Within hybrid DFT (HSE06), PdTa [P4/mmm] is found to have a calculated band gap of 0.00 eV.

Zn2LaGeSb [P4/nmm] was studied in PET-OMat-S (machine-learned potential), where its energy of formation equals -0.40 eV/atom.

fcc Au (under uniaxial strain of +1.2% in the [110] direction) was studied in DFT (PBEsol) (remark: doubtful: the k-mesh, or the interpolation on it, may be too coarse), where its energy relative to the unstrained cell equals -0.760 meV/atom and its uniaxial stress, positive in tension equals -0.414 GPa.

Nb2PtSe6 [C2/m] (under an applied pressure of 3 GPa) was studied in rev-vdW-DF2, where its volume equals 20.6 Å³/atom.

Within OFR2, Lu5Cu4Al [P4/mmm] (remark: doubtful: it includes the strain energy of another functional's geometry) is found to have an energy of formation of -0.29 eV/atom.

face-centered cubic Pd was studied in DFT (PBEsol), where its volume equals 14.6 Å³/atom. Experimentally, it has a volume of 14.71 Å³/atom (diffraction).

Within PET-OMat-S (machine-learned potential), CuYSTe [P21/c] (remark: without LO-TO splitting) is found to have a top optical phonon of 288 cm-1.

Ni2RhFe7 [P3m1] was studied in DFT (r2SCAN), where its net moment equals 2.05 μB/atom.

Within SevenNet-l3i5 (machine-learned potential), Mo2Ga2C [P63/mmc] is found to have a volume of 14.8 Å³/atom.

Al2NP [Cm] was studied in HSE03, where its calculated smallest direct gap equals 1.315 eV.

PdPtNi6 [Fm-3m] was studied in EAM (force field) (remark: without LO-TO splitting), where its top optical phonon equals 305 cm-1.

Within MACE-MPA-0 (machine-learned potential), CrFe5Cu2 [I4/mmm] (remark: without LO-TO splitting) is found to have a top optical phonon of 238 cm-1.

MgCd3S2Se2 [R-3m] was studied in DFT (r2SCAN), where its calculated smallest direct gap equals 1.007 eV.

Within DFT (r2SCAN), AlPtYGe [Cmcm] is found to have a longest distance from Ge to its first shell of neighbours of 2.484 Å.

Within PBEsol+DMFT, Co8WTiTa2 [P-4m2] (under an applied pressure of 2 GPa) is found to have a largest lasting moment of a d shell in the paramagnet of 0.322 μB, a largest instantaneous moment of a d shell of 1.615 μB and a mass enhancement of the quasiparticles of 1.434.

MnFeO3 [P21/m] was studied in hybrid DFT (HSE06), where its largest spin moment on one atom equals 3.665 μB.